DFT results

Ca2BeN2 in #139, C substitutional on N, 1 out of 10 by DFT (r2SCAN) -> cell parameter a 3.562 Å, cell length c 11.61 Å, average distance from the dopant atom to the nearest neighboring atom 1.644 Å, volume change per atom 1.391 %
SnGeO3 in #14 by r2SCAN+rVV10 -> cell parameter a 6.875 Å, cell parameter along the b axis 9.081 Å, cell length c 5.799 Å, volumetric mass density 4.533 g cm⁻³, average distance from each atom to its closest neighbor 1.833 Å, lattice angle β of the conventional cell 104.4 deg
CaAgGe2 in #62 by DFT (r2SCAN) -> cell parameter a 6.962 Å, cell parameter along the b axis 4.382 Å, cell length c 11.20 Å
Hf2Ti3VN6 in Pm by DFT (r2SCAN) -> cell parameter a 4.356 Å, cell parameter along the b axis 4.352 Å, cell length c 6.873 Å
Na2CaPbCl6 in #146 by hybrid DFT (HSE06) -> cell parameter a 7.123 Å, cell length c 19.13 Å
Hg3Zn2SeTe4 in #44 by hybrid DFT (HSE06) -> cell parameter a 4.454 Å, cell parameter along the b axis 4.468 Å, cell length c 31.59 Å, volumetric mass density 6.982 g cm⁻³, average distance from each atom to its closest neighbor 2.695 Å, minimum interatomic distance 2.554 Å
Ti2Sn3Se10 in #2, Te substitutional on Se (site 2 of 5), 1 out of 20 by rVV10 -> cell parameter a 3.789 Å, cell parameter along the b axis 9.094 Å, cell length c 12.00 Å, avg. dopant–NN distance (3 neighbors) 2.962 Å, volume change per atom 1.529 %
V4MoIr5 in #123 by DFT (r2SCAN) -> cell parameter a 2.740 Å, cell length c 18.45 Å, volumetric mass density 15.11 g cm⁻³, average distance from each atom to its closest neighbor 2.662 Å, minimum interatomic distance 2.652 Å
Y2Pd5Si2 in #123, Zn substitutional on Si, 1 out of 8 by DFT (r2SCAN) -> cell parameter a 4.135 Å, cell length c 9.013 Å, avg. dopant–NN distance (5 neighbors) 2.471 Å, volume change per atom 0.422 %
In5Al2N3As4 in R3m by DFT (r2SCAN) -> cell parameter a 3.880 Å, cell length c 67.39 Å
RbKCaH4 in #107 by DFT (r2SCAN) -> cell parameter a 4.443 Å, cell length c 14.47 Å
Ba2AgO6I in #148 by DFT (r2SCAN) -> cell parameter a 6.035 Å, cell length c 14.48 Å
RhPtSi in #216, Fe substitutional on Pt, 1 out of 8 by DFT (r2SCAN) -> cell parameter a 5.618 Å, avg. dopant–NN distance (4 neighbors) 2.490 Å, volume change per atom -0.146 %
CdHg3Se4 in #121, Cl substitutional on Se, 1 out of 16 by DFT (r2SCAN) -> cell parameter a 6.220 Å, cell length c 12.35 Å, avg. dopant–NN distance (4 neighbors) 2.963 Å, volume change per atom 1.444 %
PrIr2Ge2 in #129 by DFT (PBEsol) -> cell parameter a 4.220 Å, cell length c 10.04 Å, volumetric mass density 12.46 g cm⁻³, average distance from each atom to its closest neighbor 2.597 Å, minimum interatomic distance 2.411 Å [measured: a = 4.235, c = 10.057 Å (CaBe2Ge2 type)]
rutile TiO2 in #136, Cr substitutional on Ti, 1 out of 8 by hybrid DFT (HSE06) -> cell parameter a 4.556 Å, cell length c 2.940 Å, avg. dopant–NN distance (6 neighbors) 1.913 Å, volume change per atom -1.215 %
AgAl5 in #156 by DFT (r2SCAN) -> cell parameter a 2.857 Å, cell length c 27.49 Å
TaN in #189, Li substitutional on Ta (6-fold site), 1 out of 18 by DFT (r2SCAN) -> cell parameter a 5.197 Å, cell length c 2.900 Å, avg. dopant–NN distance (6 neighbors) 2.197 Å, volume change per atom -0.460 %
D03 Fe3Ga by DFT (r2SCAN) -> cell parameter a 5.795 Å [measured: a = 5.812 Å]
V2WMoTe8 in #156 by r2SCAN+rVV10 -> cell parameter a 3.571 Å, cell length c 28.16 Å
GeSi6C in #160 by DFT (r2SCAN) -> cell parameter a 3.712 Å, cell length c 36.50 Å, volumetric mass density 2.896 g cm⁻³, average distance from each atom to its closest neighbor 2.193 Å, minimum interatomic distance 1.899 Å
WSSe in Pmma by r2SCAN+D3(BJ) -> cell parameter a 12.79 Å, cell parameter along the b axis 3.232 Å, cell length c 5.591 Å, volumetric mass density 8.475 g cm⁻³, average distance from each atom to its closest neighbor 2.442 Å, mean spacing of neighbouring layers 6.395 Å
Nb2AlC MAX phase in #194, La substitutional on Nb, 1 out of 16 by DFT (r2SCAN) -> cell parameter a 3.143 Å, cell length c 14.13 Å, avg. dopant–NN distance (3 neighbors) 2.512 Å, volume change per atom 3.806 %
Ba2SrSb2 in P-3m1 by DFT (r2SCAN) -> cell parameter a 5.800 Å, cell length c 7.396 Å, volumetric mass density 4.669 g cm⁻³, average distance from each atom to its closest neighbor 3.476 Å, minimum interatomic distance 3.426 Å